Calculated properties

formula	space group	system	functional	remark	result	observed
Ga<sub>2</sub>Al<sub>3</sub>P<sub>5</sub>	I-4m2	external pressure of 6 GPa	PBE	-	change in volume -6.295 %	-
PtPd<sub>2</sub>NiGe<sub>4</sub>	Pm	-4.5% biaxial strain parallel to (001)	PET-OMAD-S (machine-learned potential)	-	energy relative to the unstrained cell 38.34 meV/atom; mean in-plane stress, positive in tension -8.940 GPa	-
CdZnTe2	P3m1	+1.6% biaxial strain in the (0001) plane	PBEsol	-	volume 31 Å³/atom	-
RuNiSi<sub>4</sub>	R-3m	external pressure of 8 GPa	SevenNet-0 (machine-learned potential)	-	volume 14 Å³/atom	-
rocksalt InP	-	-	PBE	-	density of states within about 0.2 eV of the Fermi level 0.527 states/eV per atom; mean Fermi velocity 7.130 10⁵ m/s	-
Mg6As3Bi	R-3m	-1.5% biaxial strain in the (0001) plane	PET-OMat-S (machine-learned potential)	-	volume 25 Å³/atom	-
WMo	R3	under uniaxial strain of +0.5% in the [1-100] direction	PET-OMat-S (machine-learned potential)	-	volume 16 Å³/atom	-
Ti<sub>2</sub>Ga<sub>2</sub>SnGe	P4mm	-	LDA	doubtful: it includes the strain energy of another functional's geometry	formation energy -0.4 eV/atom	-
MnTe	P63/mmc	at 3 GPa	PBE	doubtful	density of states within about 0.2 eV of the Fermi level 0.471 states/eV per atom	-
TiTa<sub>8</sub>AlC<sub>6</sub>	P-6m2	under uniaxial strain of -3% in the [11-20] direction	RPBE	doubtful: the cells may differ in a second way, such as a distortion that only some of them made, so their differences needn't come from the stated change	net magnetic moment 0.0 μB/atom	-
GeSi<sub>3</sub>	P-4m2	-	PBE0	-	calculated band gap 1.6 eV	-
ilmenite TiNiO<sub>3</sub>	R-3	-	PBE	-	volume 10 Å³/atom	volume = 10.11 Å³/atom (diffraction)